First-principles data

According to DFT-PBE, Ti2GaAl (Pmmm) (-1% biaxial strain in the (001) plane) (remark: doubtful) has a first-shell Ga bond distance (max.) of 2.836 angstrom. At the PET-MAD-S 1.6+D3(BJ) (machine-learned potential) level, NaAgSe (P4/nmm) shows a GH of 12.77 GPa, a polycrystalline Young's modulus (Hill) of 34.66 GPa, an elastic stiffness constant C11 of 62.58 GPa, an elastic stiffness constant C12 of 24.05 GPa, an elastic stiffness constant C13 of 32.41 GPa and an elastic stiffness constant C33 of 62.67 GPa. At the DFT-PBE level, Ge2Sb2Se2Te3 (Cm) (+4.5% biaxial strain in the (001) plane, other dimensions held) shows an energy difference ΔE with respect to the unstrained lattice of 25.25 meV/atom and a direction-averaged in-plane stress σip (positive for tension) of 2.557 GPa. Experiment gives unstrained LiAlO2 (phase not stated) a refractive index of 1.6223 (at 589 nm, middle principal value). According to DFT (LDA), alpha-LiAlO₂ (R3̄m, rhombohedral) (ε_biax = +1% in the (112̄0) plane, all other strains zero) has a lowest Γ-point phonon frequency excluding acoustic modes (imaginary reported as negative) of 242.2 1/cm, an average high-frequency dielectric constant of 3.087 and a mean long-wavelength refractive index of 1.757. According to DFT-PBE, LuAlSn (Imma) has an electronic density of states near the Fermi level (within about 0.2 eV) of 0.432 states/eV per atom. Measurements on HfN (Fm-3m) find a volume of 11.53 Å³/atom (diffraction). At the LAK level, HfN (P63/mmc) shows a mean atomic volume of 12 Å^3/atom. According to DFT-r2SCAN, LuNi₂ Laves phase (Fd3̄m, cubic) has an electronic density of states near the Fermi level (within about 0.2 eV) of 0.616 states/eV per atom. At the DFT-PBEsol level, rhombohedral InAlP₂ (R3m, rhombohedral) (fixed GaAlP₂ cell) (remark: without LO-TO splitting) shows a top zone-centre optical mode of 484 1/cm. According to RPBE, Ta3CN2 (Amm2) has an electronic density of states near the Fermi level (within about 0.2 eV) of 0.217 states/eV per atom. At the MACE-MPA-0+D3(BJ) (machine-learned potential) level, trigonal InGa₃Se₂S₂ (P3m1, trigonal) shows a lowest Γ-point phonon frequency excluding acoustic modes (imaginary reported as negative) of 25.12 1/cm. At the WC level, rhombohedral NaAg₄Sb₂ (R3̄m, rhombohedral) (remark: doubtful: it includes the strain energy of another functional's geometry) shows a ΔHf of -0.1 eV/atom. According to GW (G0W0@PBE), cubic Na3SbSe4 (I-43m) (-1.2% biaxial strain in the (001) plane) has a computed band gap of 2.0 eV. According to DFT-PBEsol, monoclinic MgZnO₂ (Cm, monoclinic) ((010) plane strained biaxially by +1%) has a first-shell Zn bond distance (max.) of 2.004 angstrom and an out-of-plane strain ε⊥ for the (010) orientation of -1.031 %. According to DFT-r2SCAN, tetragonal Sr₂ZrNbO₆ (P4/mmm, tetragonal) has an electronic density of states near the Fermi level (within about 0.2 eV) of 0.239 states/eV per atom. According to DFT-PBE, orthorhombic Ni₂GeSi (Pmn2₁, orthorhombic) ([001] axis strained uniaxially by -1.2%) has an electronic density of states near the Fermi level (within about 0.2 eV) of 0.271 states/eV per atom, an energy difference ΔE with respect to the unstrained lattice of 0.930 meV/atom and a uniaxial stress (tension positive) of -1.860 GPa. At the MACE-MPA-0 (machine-learned potential) level, monoclinic Ru₂GeSi (P2₁, monoclinic) shows a bulk elastic modulus of 166 GPa. According to DFT-r2SCAN, tetragonal NbWCr₂N₂ (P4/nmm, tetragonal) ((100) plane strained biaxially by +0.75%) has a computed band gap of 0.0 eV. According to PET-OMat-S (machine-learned potential), trigonal Zn₄SSe₂Te (P3m1, trigonal) ((0001) plane strained biaxially by +0.8%) has a mean atomic volume of 24 Å^3/atom. At the DFT-PBEsol level, antiperovskite Ca₃BiN (Pm3̄m, cubic) (fixed Ca₃AuN cell) shows a bulk elastic modulus of 72 GPa. According to DFT-PBE, tetragonal YNi₂B₂C (I4/mmm, tetragonal) ((110) plane strained biaxially by -1.5%) has a mean atomic volume of 11 Å^3/atom. According to SevenNet-l3i5+D3(BJ) (machine-learned potential), monoclinic SnTi₂O₆ (C2, monoclinic) has a GH of 6.58 GPa, a polycrystalline Young's modulus (Hill) of 15.78 GPa, a Voigt-Reuss-Hill Poisson ratio ν_VRH of 0.200, a speed of sound (longitudinal, polycrystalline) of 2.315 km/s, a polycrystalline transverse sound velocity of 1.418 km/s and an elastic-constant Debye temperature TD of 179.5 K. According to PBE+D3(BJ), orthorhombic LaLuAl₂O₆ (Pmma, orthorhombic) (ε_biax = -3.6% in the (010) plane, all other strains zero) (remark: doubtful) has a direction-averaged hole mass mh (harmonic mean) of 1.413 m_0. At the revTPSS level, tetragonal WMo (I4₁/amd, tetragonal) (remark: doubtful: it includes the strain energy of another functional's geometry) shows an energy per atom referenced to the Cmmm atomic arrangement of -0.049 meV/atom. According to RPBE, tetragonal Hg₂HfSe₄ (I4̄, tetragonal) has a bulk elastic modulus of 17 GPa.